Calculated properties

compound & symmetry & case & theory & remark & result & lab value \\
\hline
V2FeBe3 & P63/mmc, hexagonal & no spin & r2SCAN meta-GGA & - & B0 189 GPa & - \\
spinel cobalt orthotitanate & Fd-3m, cubic & - & HSE06 hybrid DFT & - & largest local moment 2.63 μB; magnetic polarization J 0.94 T & Co2TiO4 (alloy, Fd-3m): ordered moment = 2.11 μB (for Co, 1.6 K, neutron powder diffraction) \\
LaCuOSe & P4/nmm & - & r2SCANh & - & calculated minimum direct band gap 2.61 eV; density ρ 6.80 g/cm^3; energy above the lowest-energy combination of other phases -64 meV atom⁻¹ & band gap = 2.8 eV (direct) \\
ZrAuCd & P-62m, hexagonal & - & r2SCAN meta-GGA & - & net spin moment 0.19 Bohr magnetons per atom & - \\
BaCd & Pm-3m, cubic & - & r2SCAN meta-GGA & - & net spin moment 0.00 Bohr magnetons per atom & - \\
Ti2AsTe2 & P-3m1 & - & r2SCAN+rVV10 & - & net spin moment 0.00 Bohr magnetons per atom & - \\
calcium ferrite (CaFe2O4) & Cmmm, orthorhombic & - & r2SCAN+U & - & V/N 11.9 A^3/atom & - \\
Cu3VTe2Se2 & Cmm2, orthorhombic & - & r2SCAN meta-GGA & - & density ρ 5.73 g/cm^3; energy above the lowest-energy combination of other phases 2 meV atom⁻¹; atomization energy per atom 3.68 eV atom⁻¹ & - \\
Zr2Ga3 & Fdd2, orthorhombic & - & r2SCAN meta-GGA & - & density ρ 7.25 g/cm^3; energy above the lowest-energy combination of other phases -3 meV atom⁻¹; atomization energy per atom 4.67 eV atom⁻¹; Fermi-level density of states 0.46 per eV per atom & - \\
ZrFe4P2 & P42/mnm, tetragonal & - & DFT (PBEsol) & the magnetic order is undecided & net spin moment 0.14 Bohr magnetons per atom & - \\
Ba2BiRhN2 & Cmmm, orthorhombic & no spin & r2SCAN+rVV10 & - & B0 55 GPa & - \\
MnCr4VS8 & P2/m, monoclinic & - & r2SCAN meta-GGA & - & density ρ 3.95 g/cm^3; energy above the lowest-energy combination of other phases 16 meV atom⁻¹; atomization energy per atom 4.36 eV atom⁻¹ & - \\
Tl2AgNiF5 & P4/mmm, tetragonal & - & r2SCAN+U & - & formation energy -1.87 eV atom⁻¹ & - \\
YCuTeSe & P3m1, trigonal & - & r2SCAN meta-GGA & - & V/N 25.9 A^3/atom & - \\
Rb2SeCl2F4 & I4/mmm, tetragonal & - & HSE06 hybrid DFT & - & calculated minimum direct band gap 3.80 eV & - \\
K3SeS2 & P31m & - & r2SCAN+rVV10 & - & net spin moment 0.00 Bohr magnetons per atom & - \\
Li2ReO3 & P4/mmm, tetragonal & - & r2SCAN meta-GGA & - & net spin moment 0.00 Bohr magnetons per atom & - \\
EuLuCuTe3 & Cmcm, orthorhombic & - & r2SCAN+rVV10 & - & largest local moment 6.92 μB; magnetic polarization J 0.49 T; energy of the lowest non-ferromagnetic order relative to the ferromagnetic state 1 meV per magnetic atom & - \\
NdRh6InB2 & Fm-3m & - & r2SCAN meta-GGA & - & V/N 14.5 A^3/atom & - \\
thorium oxydifluoride (ThOF2) & P21/m, monoclinic & - & r2SCAN meta-GGA & - & V/N 15.7 A^3/atom & - \\
ordered InI0.5Br0.5 & Amm2, orthorhombic & - & r2SCAN+rVV10 & - & density ρ 5.38 g/cm^3; energy above the lowest-energy combination of other phases 14 meV atom⁻¹; atomization energy per atom 2.67 eV atom⁻¹ & - \\
tetragonal perovskite PbVO3 & - & - & r2SCAN+U & - & B0 65 GPa & - \\
Na3MnScO3F2 & P3m1, trigonal & - & r2SCAN+U & - & density ρ 3.51 g/cm^3; energy above the lowest-energy combination of other phases 12 meV atom⁻¹ & - \\
Eu2IF3 & P63/mmc & - & r2SCAN+rVV10 & - & formation energy -3.58 eV atom⁻¹ & - \\